compound  symmetry  case  method  remark  result  expt.
Cu3Al5  Fmm2  on the lattice of Ag3Al5  rVV10  -  D(E) averaged from about 0.2 eV below to about 0.2 eV above EF 0.394 states/eV per atom  -
Nb-Cr-Mo compound Nb3CrMo4  P4/mmm  lattice parameters set to Nb3TiMo4 values  DFT-HSE06  -  D(E) averaged from about 0.2 eV below to about 0.2 eV above EF 0.454 states/eV per atom  -
titanium gallium germanide (Ti4GaGe)  P4/mmm  -  HISS+SOC  -  D(E) averaged from about 0.2 eV below to about 0.2 eV above EF 0.253 states/eV per atom  -
D03 Mn3Si  -  -  WC  doubtful  D(E) averaged from about 0.2 eV below to about 0.2 eV above EF 1.029 states/eV per atom; average Fermi velocity 1.808 10⁵ m/s; spin polarization near the Fermi level 66.12 %; largest local magnetic moment (spin contribution) 2.098 μ_B  ordered moment 1.7 μB (DO3, for Mn, B site, neutron diffraction)
strontium palladium arsenide (Sr3PdAs4)  Immm  biaxially strained by +2.4% in the (001) plane  DFT-PBEsol  -  D(E) averaged from about 0.2 eV below to about 0.2 eV above EF 0.282 states/eV per atom; strain energy per atom 8.007 meV atom⁻¹; mean in-plane normal stress in the tension-positive convention 2.004 GPa  -
BaSrCuZn  R3m  -  DFT-PBEsol  -  D(E) averaged from about 0.2 eV below to about 0.2 eV above EF 0.815 states/eV per atom; modulus of rigidity (Hill average) 8.28 GPa; E_Hill 21.74 GPa; second-order elastic constant C11 42.75 GPa; second-order elastic constant C12 22.61 GPa; second-order elastic constant C13 8.72 GPa  -
Pd-Pt-Sn compound Pd2PtSn  P4/mmm  -  DFT-HSE06  -  D(E) averaged from about 0.2 eV below to about 0.2 eV above EF 0.172 states/eV per atom; average Fermi velocity 3.539 10⁵ m/s; modulus of rigidity (Hill average) 68.56 GPa; E_Hill 182.9 GPa; second-order elastic constant C11 252.4 GPa; second-order elastic constant C12 164.6 GPa  -
IrAg7  Fm-3m  -  r2SCAN+rVV10  -  D(E) averaged from about 0.2 eV below to about 0.2 eV above EF 0.363 states/eV per atom  -
tantalum zirconium germanide (TaZr2Ge6)  C222  -  vdW-DF3-opt1  -  D(E) averaged from about 0.2 eV below to about 0.2 eV above EF 0.312 states/eV per atom  -
MoC  Cmcm  on the lattice of MoB  HISS  -  D(E) averaged from about 0.2 eV below to about 0.2 eV above EF 0.306 states/eV per atom; average Fermi velocity 7.604 10⁵ m/s  -
chromium silver sulfide (CrAg3S4)  P-43m  -  PBEsol+SOC  -  D(E) averaged from about 0.2 eV below to about 0.2 eV above EF 0.515 states/eV per atom; largest local magnetic moment (spin contribution) 1.366 μ_B; highest atom-resolved orbital moment mL in absolute value 0.027 μ_B  -
barium zinc silicide (BaZn3Si)  R3m  lattice parameters set to BaAu3Si values  DFT-r2SCAN  doubtful  D(E) averaged from about 0.2 eV below to about 0.2 eV above EF 0.533 states/eV per atom  -
Ag3HF2  P-3m1  -  LAK  -  D(E) averaged from about 0.2 eV below to about 0.2 eV above EF 0.063 states/eV per atom  -
Sr-Au compound Sr2Au  Cmce  -  DFT-HSE06  -  D(E) averaged from about 0.2 eV below to about 0.2 eV above EF 0.723 states/eV per atom  -
Ti-Rh compound Ti2Rh  I4/mmm  -2% [001] uniaxial strain  WC+SOC  -  D(E) averaged from about 0.2 eV below to about 0.2 eV above EF 0.523 states/eV per atom; average Fermi velocity 3.788 10⁵ m/s  -
CsZn4BiAs2  P4/mmm  at 0.5 GPa  DFT-r2SCAN  -  D(E) averaged from about 0.2 eV below to about 0.2 eV above EF 0.072 states/eV per atom  -
Sr2MnO3  Immm  -1% uniaxial strain along [010]  DFT-HSE06  -  D(E) averaged from about 0.2 eV below to about 0.2 eV above EF 0.081 states/eV per atom; spin polarization near the Fermi level -5.12 %; strain energy per atom 1.008 meV atom⁻¹; σ_uniaxial (tensile > 0) -2.100 GPa  -
Ta-Ru-Al compound TaRu2Al  I-4m2  -  r2SCAN-L  -  D(E) averaged from about 0.2 eV below to about 0.2 eV above EF 0.559 states/eV per atom; average Fermi velocity 4.028 10⁵ m/s  -
A15 V3Ge  Pm-3n  -1.2% uniaxial strain along [110]  r2SCAN+rVV10  -  D(E) averaged from about 0.2 eV below to about 0.2 eV above EF 1.383 states/eV per atom; strain energy per atom 0.761 meV atom⁻¹; σ_uniaxial (tensile > 0) -1.657 GPa  -
TiGe  Imm2  on the lattice of SnGe  TASK  -  D(E) averaged from about 0.2 eV below to about 0.2 eV above EF 0.540 states/eV per atom; spin polarization near the Fermi level 60.18 %; largest local magnetic moment (spin contribution) 1.458 μ_B  -
Ti2Zr2GeSi  P4mm  -  rSCAN  -  D(E) averaged from about 0.2 eV below to about 0.2 eV above EF 0.831 states/eV per atom  -
tin lead silicide (Sn2PbSi)  I-42d  -2% [110] uniaxial strain  OFR2  -  D(E) averaged from about 0.2 eV below to about 0.2 eV above EF 0.063 states/eV per atom  -
NbIr5  Cmmm  -  HSE12s  -  D(E) averaged from about 0.2 eV below to about 0.2 eV above EF 0.395 states/eV per atom  -
Fe3Ge  Fm-3m  +1.2% uniaxial strain along [111]  DFT-PBEsol  -  D(E) averaged from about 0.2 eV below to about 0.2 eV above EF 0.763 states/eV per atom; average Fermi velocity 2.716 10⁵ m/s; spin polarization near the Fermi level -19.52 %; largest local magnetic moment (spin contribution) 2.569 μ_B; strain energy per atom 1.788 meV atom⁻¹; σ_uniaxial (tensile > 0) 4.105 GPa  unstrained Fe3Ge (Pm-3m): ordered moment 2.2 μB (for Fe, magnetization and Mossbauer spectroscopy)
ordered Ge0.5Si1.5C3  Cm  at 10 GPa  v2-sregTM  -  D(E) averaged from about 0.2 eV below to about 0.2 eV above EF 0.147 states/eV per atom  -
YPtAs  P63mc  -  DFT-r2SCAN  -  D(E) averaged from about 0.2 eV below to about 0.2 eV above EF 0.297 states/eV per atom  -
DyIrSi3  I4mm  -  DFT-HSE06  -  D(E) averaged from about 0.2 eV below to about 0.2 eV above EF 0.211 states/eV per atom; spin polarization near the Fermi level -1.56 %; largest local magnetic moment (spin contribution) 5.023 μ_B  ordered moment 8.7 μB (for Dy, average moment, incommensurate modulated structure, 161Dy Mossbauer)
barium yttrium selenide (BaY2Se3)  P-3m1  lattice parameters set to BaLa2Se3 values  DFT-r2SCAN  -  D(E) averaged from about 0.2 eV below to about 0.2 eV above EF 0.493 states/eV per atom  -
Pt-Ni compound Pt7Ni2  P-31m  at 2.5 GPa  DFT (LDA)  -  D(E) averaged from about 0.2 eV below to about 0.2 eV above EF 1.693 states/eV per atom; spin polarization near the Fermi level -38.49 %; largest local magnetic moment (spin contribution) 0.825 μ_B  -
Ca-Zn-Sn compound CaZnSn  P6_3mc  at 1.5 GPa  DFT (LDA)  -  D(E) averaged from about 0.2 eV below to about 0.2 eV above EF 0.113 states/eV per atom  -
monteponite (CdO)  -  -1.6% [001] uniaxial strain  WC  -  D(E) averaged from about 0.2 eV below to about 0.2 eV above EF 0.196 states/eV per atom; average Fermi velocity 2.288 10⁵ m/s  -
L10 PdCu  P4/mmm  -  DFT-PBEsol  -  D(E) averaged from about 0.2 eV below to about 0.2 eV above EF 0.984 states/eV per atom; average Fermi velocity 3.056 10⁵ m/s  -